compound  space group  system  experiment  theory  remark  result
In2Ni  Fm-3m, No. 225  V_In^0, 24-atom cell, Ni-rich  -  SevenNet-0 (machine-learned potential)  -  formation enthalpy 1.14 eV
Al4CoNiRu2  R-3m, No. 166  V_Ni^0, 32-atom cell  -  AM05  -  DOS near EF (about ±0.4 eV) 0.338 states/eV per atom
phenacite-type Ge3N4  -  (0001) face, 6.2 Å film  -  PBE0@PBE  -  ionization energy 7.41 eV
breithauptite (NiSb)  P6_3/mmc, No. 194  (10-10) face, 13.8 Å film  -  PET-OMat-S (machine-learned potential)  -  surface energy γ 0.89 J/m²
AlGaN2  P3m1, No. 156  (11-20) face, 7.9 Å film  -  PBE  -  ionization energy 5.68 eV
HfVO4  Cmmm  (010) surface, 9.9 Å film  -  r2SCAN  -  ⟨dNN⟩ 1.933 angstrom; z_max − z_min of the slab's atomic positions 8.922 angstrom; min. internuclear distance 1.825 angstrom
Al2CuMg  -  film, in (001) orientation,, about 14 Å thick  -  r2SCAN  -  DOS near EF (about ±0.2 eV) 0.323 states/eV per atom
Br5ClCrTi  -  two-dimensional crystal  -  PBEsol  -  formation energy per atom -1.22 eV per atom
As2Ga3P  P3m1, No. 156  (11-20) face, 5.9 Å film  -  PBE  doubtful: it includes the strain energy of another functional's geometry  surface energy γ 0.66 J/m²
β-NOTa  -  (001) face, 10.1 Å film  -  HSE06@PBE  -  CBM depth below vacuum 4.53 eV
Pb4Se2SnTe3  Cm, No. 8  V_Te^0 (site 3 of 3), 30-atom cell, from the pure elements  -  PBEsol  -  formation enthalpy 2.04 eV
GaInSe2  P6_3mc, No. 186  two-dimensional crystal, 2 layers  -  r2SCAN+D3(BJ)  doubtful  ionization energy 6.08 eV
GeSiW  Amm2, No. 38  Si_Ge^0 (next to 2 Ge, 3 Si and 5 W), 24-atom cell  -  PBE  -  DOS near EF (about ±0.4 eV) 0.201 states/eV per atom
O4S3TeZr4  R3, No. 146  -  -  MACE-MPA-0 (machine-learned potential)  -  bulk modulus B0 117 GPa
Pb2SSe  R-3m, No. 166  (11-20) face, 8.5 Å film  -  PW91  -  ionization energy 4.67 eV
C2TaV  P4/mmm, No. 123  (110) face, 4.3 Å film  -  PBEsol  -  surface energy γ 1.82 J/m²
In4GaAs5  R3m  -  -  PBE+D3(BJ)  -  calculated HOMO-LUMO gap 0.000 eV
AlSb  F-43m, No. 216  (110) face, 15.4 Å film  ionisation energy = 5.22 eV ((110) face)  PW91  -  ionization energy 4.82 eV
AgInSe2  P4/nmm, No. 129  (100) face, 3.9 Å film  bulk AgInSe2 (I-42d): band gap = 1.22 eV (single crystal, 295 K, optical absorption edge)  r2SCAN  doubtful: so small a gap may close between the k-points  calculated bandgap energy 0.09 eV
Ge5SSe2Te2  R3m  (11-20) surface, 6.0 Å film  -  WC  -  CBM depth below vacuum 4.43 eV
PtSi2Zr  Pmc2_1, No. 26  V_Si^0 (next to 2 Pt, 4 Si and 4 Zr), 32-atom cell, from the pure elements  -  PET-OMat-S (machine-learned potential)  doubtful: it relaxed to a cell whose proportions differ from the given one's by over 8%  formation enthalpy 2.16 eV
Al3As2P  Imm2, No. 44  (010) face, 6.0 Å film  -  LAK  -  CBM depth below vacuum 4.95 eV
BiSbSe2Te  -  Cl substituting for Te in a sheet, 1 in 7  -  SevenNet-l3i5+D3(BJ) (machine-learned potential)  -  substitution energy E_sub -1.17 eV
HfPtSSe3  Cm, No. 8  two-dimensional crystal, 2 layers  -  HSEsol  doubtful  CBM depth below vacuum 4.76 eV